Calculated properties

Calculations on CoPt3 (Pm-3m) (+2% biaxial strain in the (110) plane) with DFT-PBEsol yield a mass density of 18.61 g/cm^3, an average nearest-neighbor distance of 2.667 angstrom, a d_min(Co–first shell) of 2.667 angstrom, a longest Co–neighbour distance in the first coordination sphere of 2.760 angstrom and an εzz (z normal to the (110) plane) of -1.457 %.
Calculations on NbCo2Ag (No. 221) with rMS-RPBEl yield a theoretical Eg of 0.00 eV.
Calculations on CuGeIn2O5 (No. 156) with r²SCAN+rVV10 yield a R(589 nm) of 17.25 %, a refractive index at a wavelength of 589 nm of 2.183, an absorption index k at 589 nm of 0.649, a refractive index at a wavelength of 193 nm of 2.045 and an absorption index k at 193 nm of 1.086.
With HSE06+D3, we obtain for N3Br (No. 36) (at 4 GPa) a theoretical minimum direct energy gap of 2.985 eV and a harmonic average of the effective mass of holes over crystal directions of 4.229 mₑ.
Calculations on C4H4N8 (P21/c) with r²SCAN+D4 yield a cell volume per atom of 10.2 Å³/atom. Experimentally, it has a volume of 10.18 Å³/atom (100 K, diffraction).
Calculations on CoI3 (No. 12) (uniaxial strain ∥ [010]: +1.6%, transverse dimensions constant) with r²SCAN+rVV10 yield an average nearest-neighbor distance of 2.597 angstrom, a d_min(I–first shell) of 2.592 angstrom and a longest I–neighbour distance in the first coordination sphere of 2.611 angstrom.
Calculations on Sr2Ga2Bi (No. 65) with DFT-PBEsol yield a near-Fermi-level density of states (DOS, window half-width ≈ 0.2 eV) of 0.584 states/eV per atom, a VRH shear modulus G of 19.84 GPa, a Young's modulus (Voigt–Reuss–Hill average) of 50.78 GPa, a νH of 0.280, a longitudinal wave velocity of the polycrystalline aggregate of 3.257 km/s and an aggregate shear-wave velocity VS of 1.801 km/s.
With BEEF-vdW, we obtain for LaPdZn (Pnma) (-2% uniaxial strain along [001]) a near-Fermi-level density of states (DOS, window half-width ≈ 0.4 eV) of 0.706 states/eV per atom.
Calculations on ScGe3 (No. 63) with rVV10 yield a ΔHf of -0.34 eV per atom.
With DFT-PBEsol, we obtain for HfInSe2 (No. 166) a theoretical Eg of 0.00 eV.
Calculations on Mg2Ge2P3As (No. 5) (P1 configuration, 67% heteroatomic pairs) with PET-MAD-S 1.6 (machine-learned potential) yield a cell volume per atom of 22.8 Å³/atom.
Calculations on B2Cl3I3 (P-6) with HSE06+D3 yield a unit-cell parameter a of 7.132 angstrom, a c-axis lattice parameter of 7.140 angstrom, a mass density of 2.686 g/cm^3, an average nearest-neighbor distance of 1.922 angstrom, a d_min(Cl–first shell) of 1.734 angstrom and a longest Cl–neighbour distance in the first coordination sphere of 1.734 angstrom.